{"compound": "1T-SnSSe", "system": "free-standing 2D crystal, thickness of 4 layers", "method": "PBEsol+D3(BJ)+SOC", "calculated minimum direct energy gap [eV]": 0.816}
{"compound": "monoclinic KO3Cl", "space_group": "P21/m", "system": "(010) surface, 8.4 Å film", "method": "revTPSS", "calculated minimum direct energy gap [eV]": 5.511, "measured": "bulk KO3Cl (P21/m): band gap = 8.0 eV (reflection and photoemission yield spectra)"}
{"compound": "Ga2AlSb3(100)", "space_group": "Imm2, orthorhombic", "system": "8.7 Å thick", "method": "HSE06@PBE", "calculated minimum direct energy gap [eV]": 1.343}
{"compound": "ordered Mg0.5Zn0.5Te(11-20)", "space_group": "P3m1, trigonal", "system": "8.9 Å thick", "method": "PBE0@PBE", "calculated minimum direct energy gap [eV]": 3.630}
{"compound": "ordered GaP0.5Sb0.5(100)", "space_group": "Pmn21, orthorhombic", "system": "6.2 Å thick", "method": "PBE+D3(BJ)", "calculated minimum direct energy gap [eV]": 0.968}
{"compound": "Al2NP(11-20)", "space_group": "P3m1, trigonal", "system": "3.5 Å thick", "method": "HSEsol", "calculated minimum direct energy gap [eV]": 3.647}
{"compound": "GaAlNAs(11-20)", "space_group": "R3m, rhombohedral", "system": "5.3 Å thick", "method": "DFT-PBE", "calculated minimum direct energy gap [eV]": 0.519}
{"compound": "Pb5SeTe4", "space_group": "C2/m", "system": "(100) surface, 6.6 Å film", "method": "DFT-PBE", "calculated minimum direct energy gap [eV]": 0.652}
{"compound": "Mg2Ge3O8", "space_group": "C2/m", "method": "PBE+D3(BJ)", "calculated minimum direct energy gap [eV]": 3.547}
{"compound": "CuP2(001)", "space_group": "P21/c, monoclinic", "system": "13.7 Å thick", "method": "DFT-HSE06", "remark": "doubtful: the step to a band edge, which was taken from another method's bands, may not hold here", "calculated minimum direct energy gap [eV]": 0.750}
{"compound": "low quartz (SiO2)", "system": "(0001) face, 5.5 Å thick", "method": "DFT-PBE", "calculated minimum direct energy gap [eV]": 3.844, "measured": "bulk SiO2 (P42/mnm): optical gap = 8.75 eV (single crystal, 290 K, optical absorption threshold)"}
{"compound": "alpha-PbF2", "space_group": "Pnma", "method": "DFT-PBEsol", "calculated minimum direct energy gap [eV]": 4.382, "measured": "PbF2 (CaF2 type, Fm-3m): band gap = 5.0 eV (approximate)"}